1. zincblende CaS: DFT-HSE06 calculated min. direct gap 4.77 eV [experimental value: CaS (NaCl structure, Fm-3m): smallest direct gap 5.34 eV (2 K, at X)]
2. double perovskite Sr2MnMoO6 (P21/c, No. 14): DFT-HSE06 calculated min. direct gap 1.90 eV
3. BiPS4 (Ibca, No. 73): DFT-HSE06 calculated min. direct gap 2.29 eV, calculated electronic band gap Eg with SOC included 1.87 eV
4. ZrSe2 (R-3m, No. 166): DFT-HSE06 calculated min. direct gap 1.84 eV, calculated electronic band gap Eg with SOC included 0.85 eV [experimental value: ZrSe2 (1T, P-3m1): band gap 1.1 eV; ZrSe2 (P-3m1): smallest direct gap 1.61 eV]
5. Mg4Mo2O9 (C2/c, No. 15): DFT-HSE06 calculated min. direct gap 1.92 eV, calculated electronic band gap Eg with SOC included 1.84 eV, calculated density 4.53 g/cm³
6. Gd2ZrO5 (Pnma, No. 62): DFT-HSE06 calculated min. direct gap 4.56 eV
7. Mg(NO3)2 (Pa-3, No. 205): DFT-HSE06 calculated min. direct gap 5.95 eV
8. Tl6PbI8 (R-3, No. 148): DFT-HSE06 calculated min. direct gap 3.23 eV, calculated electronic band gap Eg with SOC included 2.62 eV